1. monoclinic CaLaMgTaO<sub>6</sub> (space group Pc): HSE06 calculated least direct gap 5.97 eV, calculated band gap with spin-orbit coupling 5.89 eV, density 6.47 g/cm³, energy above competing phases -16 meV/atom
2. orthorhombic Ag<sub>2</sub>MgSeI<sub>2</sub> (space group Cmc2<sub>1</sub>): r2SCAN calculated least direct gap 2.16 eV
3. monoclinic strontium lanthanum iridium oxide (SrLa<sub>2</sub>IrO<sub>6</sub>) (space group P2<sub>1</sub>/c): HSE06 calculated least direct gap 1.62 eV
4. 2H delafossite AuAlO<sub>2</sub>: HSE06 calculated least direct gap 2.64 eV, calculated band gap with spin-orbit coupling 1.71 eV
5. orthorhombic Al<sub>4</sub>Ge<sub>3</sub>Sb<sub>4</sub>SiO<sub>24</sub> (space group Pmm2): HSE06 calculated least direct gap 4.00 eV, calculated band gap with spin-orbit coupling 4.01 eV
6. cubic ScP (scandium monophosphide) (space group F-43m): HSE06+D3 calculated least direct gap 2.38 eV, density 2.53 g/cm³ [expt.: ScP (Fm-3m): band gap 1.1 eV, density 3.28 g/cm³ (X-ray)]
7. orthorhombic lithium bismuth nickel oxide (Li<sub>3</sub>BiNi<sub>2</sub>O<sub>6</sub>) (space group Fddd): r²SCAN+U calculated least direct gap 2.21 eV, calculated band gap with spin-orbit coupling 2.05 eV
8. Zn4BeO5 (space group Cmc21): HSE06 calculated least direct gap 3.26 eV, density 5.46 g/cm³, energy above competing phases 35 meV/atom
9. tetragonal ZnSiO<sub>3</sub> (zinc metasilicate) (space group P4/mbm): HSE06 calculated least direct gap 4.76 eV
10. rhombohedral CaTiO<sub>3</sub> (calcium titanium trioxide) (space group R3c): HSE06 calculated least direct gap 4.57 eV, density 4.00 g/cm³, energy above competing phases 7 meV/atom [expt.: CaTiO3 (orthorhombic perovskite, Pnma): smallest direct gap 3.5 eV (Gamma-Gamma, approximate); CaTiO3 (orthorhombic, Pnma): density 4.1 g/cm³]
11. monoclinic Cu<sub>2</sub>HgSiTe<sub>2</sub>S<sub>2</sub> (space group C2): HSE06 calculated least direct gap 1.01 eV, calculated band gap with spin-orbit coupling 0.95 eV
12. monoclinic Y<sub>4</sub>N<sub>2</sub>Te<sub>3</sub> (space group C2/m): HSE06 calculated least direct gap 1.63 eV, calculated band gap with spin-orbit coupling 1.04 eV
13. monoclinic SbAsO<sub>3</sub> (space group P2<sub>1</sub>/c): HSE06 calculated least direct gap 4.65 eV
14. Sr5CuIr4O18 (space group P1): HSE06 calculated least direct gap 2.00 eV
15. orthorhombic barium bismuth oxide (Ba<sub>2</sub>Bi<sub>2</sub>O<sub>7</sub>) (space group Imma): HSE06 calculated least direct gap 1.75 eV, calculated band gap with spin-orbit coupling 1.51 eV
16. trigonal calcium beryllium aluminum nitride (CaBe<sub>2</sub>Al<sub>2</sub>N<sub>4</sub>) (space group P-3m1): r2SCAN calculated least direct gap 1.83 eV
17. NaBeP (space group P63/mmc): HSE06 calculated least direct gap 2.67 eV
18. monoclinic potassium titanium oxide (K<sub>2</sub>Ti<sub>3</sub>O<sub>7</sub>) (space group P2<sub>1</sub>/m): r2SCAN calculated least direct gap 3.55 eV
19. tetragonal potassium copper aluminum phosphide (K<sub>2</sub>CuAlP<sub>2</sub>) (space group P-4m2): HSE06 calculated least direct gap 1.08 eV
20. orthorhombic RbCu<sub>2</sub>TaTe<sub>2</sub>Se<sub>2</sub> (space group Ama2): HSE06 calculated least direct gap 2.07 eV, calculated band gap with spin-orbit coupling 1.96 eV
21. monoclinic KLiCu<sub>2</sub>Si<sub>4</sub>O<sub>12</sub> (space group C2/m): r²SCAN+U calculated least direct gap 1.35 eV
22. NaP2S6Y (space group #4), no spin: r²SCAN+rVV10 calculated least direct gap 2.90 eV
23. BaNb2O6 (space group P4): HSE06 calculated least direct gap 4.09 eV, calculated band gap with spin-orbit coupling 3.93 eV [expt.: BaNb2O6 (C2221): band gap 3.77 eV (powder, diffuse reflectance)]
24. cubic Rb<sub>2</sub>Ge<sub>2</sub>Se<sub>5</sub> (space group P-43m): r²SCAN+rVV10 calculated least direct gap 2.10 eV
25. trigonal HgTiTeO<sub>6</sub> (space group P312): HSE06 calculated least direct gap 3.76 eV
26. orthorhombic potassium iron titanium oxide (K<sub>2</sub>FeTiO<sub>4</sub>) (space group Pca2<sub>1</sub>): r²SCAN+U calculated least direct gap 2.28 eV
27. trigonal lithium lead gallium fluoride (LiPbGaF<sub>6</sub>) (space group P-31c): r2SCAN calculated least direct gap 5.71 eV
28. AlZr3Ti5WO20 (space group P-1): r²SCANh calculated least direct gap 1.92 eV, density 5.55 g/cm³, energy above competing phases 21 meV/atom
29. Rb2BiInS4 (space group P2/c): HSE06 calculated least direct gap 2.96 eV, calculated band gap with spin-orbit coupling 2.12 eV
30. orthorhombic sodium beryllium zinc phosphide (Na<sub>3</sub>Be<sub>2</sub>ZnP<sub>3</sub>) (space group Cmcm): HSE06 calculated least direct gap 2.34 eV
31. orthorhombic ScSnS<sub>2</sub>Br (space group Pnma): HSE06 calculated least direct gap 2.49 eV, calculated band gap with spin-orbit coupling 2.49 eV
32. rhombohedral CuZrNS (space group R-3m): HSE06 calculated least direct gap 1.72 eV